First-principles data

We ran optB88-vdW on antifluorite Mg2Sn in Fm-3m (remark: without LO-TO splitting) and found that its top optical phonon is 224 cm-1. In the lab, Mg2Sn (Fm-3m) shows a highest zone-centre phonon of 221 cm⁻¹ (antifluorite, ceramic, 300 K, Raman spectroscopy).
When GaAl2N3 in P3m1, trigonal is calculated with PET-OMAD-S (machine-learned potential) (remark: without LO-TO splitting), the top optical phonon is 767 cm-1.
We ran DFT (PBEsol) on NaNCS in R3m, rhombohedral (remark: without LO-TO splitting) and found that its top optical phonon is 2071 cm-1.
We ran PET-OMAD-S (machine-learned potential) on ferroelectric LiTaO3 in R3c (remark: without LO-TO splitting) and found that its top optical phonon is 891 cm-1.
We ran DFT (PBEsol) on ordered AlAs0.5Sb0.5 in P-4m2, tetragonal (-1.2% uniaxial strain along [001]) (remark: without LO-TO splitting) and found that its top optical phonon is 354 cm-1.
We ran GFN1-xTB (tight binding) on alpha-Sn in Fd-3m, cubic (+3% biaxial strain in the (001) plane, other dimensions held) (remark: without LO-TO splitting) and found that its top optical phonon is 201 cm-1. In the lab, Sn (diamond cubic (alpha-Sn), Fd-3m) shows a highest zone-centre phonon of 198 cm⁻¹ (film, 300 K, Raman spectroscopy).
We ran DFT (PBEsol) on rocksalt ScN (remark: without LO-TO splitting) and found that its top optical phonon is 304 cm-1. When ScN (Fm-3m) is measured, the highest zone-centre phonon is 340.7 cm⁻¹ (film, spectroscopic ellipsometry).
We ran PET-OMAD-S (machine-learned potential) on defect chalcopyrite ZnAl2Se4 (remark: without LO-TO splitting) and found that its top optical phonon is 374 cm-1.
We ran revPBE on Hf2Pd in I4/mmm, tetragonal (remark: without LO-TO splitting) and found that its top optical phonon is 165 cm-1.
When xenotime-type ScAsO4 is calculated with DFT (PBEsol) (remark: without LO-TO splitting), the top optical phonon is 884 cm-1.
When TaTiMo in I4mm, tetragonal is calculated with SevenNet-0 (machine-learned potential) (remark: without LO-TO splitting), the top optical phonon is 200 cm-1.
When HgZnAs in F-43m, cubic is calculated with PET-OMat-S (machine-learned potential) (remark: without LO-TO splitting), the top optical phonon is 80 cm-1.